Simulation summary

Crystal; Space group; Case; expt.; Method; Remark; Result
GeBi₂Te₄; -; 2D form; -; PW91; -; calculated lowest direct bandgap 1.209 eV
Ni₃Sn₂Bi₂; No. 12; -3% biaxial strain in the (010) plane; -; DFT (PBEsol); -; "a 12.03 Å; lattice constant b 4.210 Å; c-axis length 5.289 Å; density 10.75 g/cm^3; mean nearest-neighbour distance 2.606 Å; shortest Bi–neighbor distance in the first coordination shell 2.538 Å"
TiNbSe₄; No. 65; -; -; DFT (PBEsol); without LO-TO splitting; maximum zone-center phonon frequency (no LO-TO splitting) 328 cm-1
Li3N; P6/mmm; +2% biaxial strain in the (0001) plane; -; DFT (PBE); -; "E_strain 3.969 meV/atom; mean in-plane normal stress in the tension-positive convention 2.747 GPa"
Ru₃Mo; No. 47; -; -; rev-vdW-DF2; -; calculated VBM–CBM gap 0.00 eV
CaB₆; No. 221; -; bulk modulus 170 GPa (powder, synchrotron XRD in a diamond anvil cell at room temperature); DFT (PBEsol); -; bulk modulus B 153 GPa
B8 MgTe; -; +2% biaxial strain in the (10-10) plane; unstrained MgTe (F-43m): band gap 3.5 eV (quoted in the Experimental column of Table 1); BLYP; -; calculated lowest direct bandgap 1.524 eV
Ba₂BiTaO₆; No. 123; -; -; r2SCAN meta-GGA; -; mean atomic volume 15.8 A^3/atom
KHF₂; No. 140; -; -; r2SCAN meta-GGA; doubtful; hole conductivity effective mass (directional harmonic mean) 4.690 m₀
YNbO₄; No. 125; -; -; DFT (PBE); -; effective mass of electrons 3.61 m₀
Sn2Pt2S7Se; Cm; +3% uniaxial strain along [100]; -; optB88-vdW; -; calculated lowest direct bandgap 1.446 eV
Fe₃Co₅; No. 25; -; -; DFT (PBEsol); -; magnetic moment 2.12 μB/atom
CdZn3Se2Te2; Pm; -; -; DFT-LDA; doubtful; hole conductivity effective mass (directional harmonic mean) 0.469 m₀
TiPdGe; P-62m; -3% biaxial strain in the (0001) plane, other dimensions held; -; DFT (PBEsol); -; "average DOS within approximately ±0.2 eV of the Fermi level 0.498 states/eV per atom; E_strain 35.58 meV/atom; mean in-plane normal stress in the tension-positive convention -13.42 GPa"
MnNiAlO₄; No. 74; -; -; PBE+U; -; mean atomic volume 10.4 A^3/atom
Sc₄Y₂O₉; No. 146; -; -; MACE-MPA-0 (machine-learned potential); -; mean atomic volume 12.3 A^3/atom
cubic CsPbBr₃; No. 221; +1.8% shear strain between [001] and [110]; -; DFT (PBE); -; "E_strain 0.154 meV/atom; τ 0.077 GPa"
SnSiO₄; No. 65; +5.4% shear strain between [100] and [001]; -; HSE06@PBE; -; calculated VBM–CBM gap 3.64 eV
HfWTi₂Si₄; No. 6; +1.6% uniaxial strain along [100], other dimensions held; -; PET-MAD-S 1.6 (machine-learned potential); -; "E_strain 3.763 meV/atom; applied uniaxial stress (σ > 0 for tension) 4.920 GPa"
half-Heusler DyPtBi; -; -2.25% biaxial strain in the (001) plane, other dimensions held; -; DFT (PBE); doubtful: the cells may be in different spin or electronic states, so their differences needn't come from the stated change; magnetic moment 1.60 μB/atom
TaSiC₂; No. 156; -; -; WC; -; average DOS within approximately ±0.4 eV of the Fermi level 0.284 states/eV per atom
α-Sr2VO4; I4/mmm; -; -; DFT (PBEsol); -; magnetic moment 0.11 μB/atom
SrBiNO2; I4/mcm; at 2.5 GPa; -; DFT (PBE); doubtful; average DOS within approximately ±0.2 eV of the Fermi level 0.578 states/eV per atom
2H delafossite CuInO₂; -; -; -; DFT (PBEsol); -; "density 6.380 g/cm^3; mean nearest-neighbour distance 1.915 Å; a 3.311 Å; c-axis length 11.54 Å; In-site bond length averaged over the 6 nearest neighbours 2.186 Å"